Simulation summary

When sinoite (disilicon dinitride oxide) (biaxially strained by +2.4% in the (001) plane, cell otherwise fixed) is calculated with PBEsol (remark: doubtful), the strain energy per atom is 15.57 meV/atom.
When BiIn3O6 (space group R3) (+2% uniaxial strain along [11-20]) is calculated with PBE, the calculated minimum direct energy gap is 2.278 eV.
We ran PBEsol on SrCaPbFeO6 (space group F-43m, no. 216) and found that its max. atomic spin moment ms is 2.752 μB.
When Ti2NbN3 (space group P-3m1, no. 164) (uniaxially strained by -1.5% along [0001]) is calculated with BLYP, the electronic DOS in a window of about ±0.2 eV centered on the Fermi energy is 0.489 states/eV per atom, the strain energy per atom is 2.422 meV/atom and the uniaxial stress (tension positive) is -4.855 GPa.
When Ge2ScGaTe5 (space group P3m1) is calculated with LDA, the density of states at the Fermi level is 0.439 states/eV per atom.
When Sb4S2TeSeI4 (space group Pm, no. 6) (under +3.6% shear between [010] and [100]) is calculated with PBE+D3(BJ), the calculated minimum direct energy gap is 1.112 eV.
When ordered Sn0.5Si2.5Ge2C (space group Cm, no. 8) (uniaxially strained by +1.6% along [100]) is calculated with PBE, the calculated E_gap is 0.00 eV.
Experiment gives ZrSiO4 (I41/amd) a volume of 10.94 Å³/atom (diffraction). We ran rigid-ion Morse (force field) on zirconium silicate (ZrSiO4) (space group C2, no. 5) and found that its atomic volume is 24.4 A^3/atom.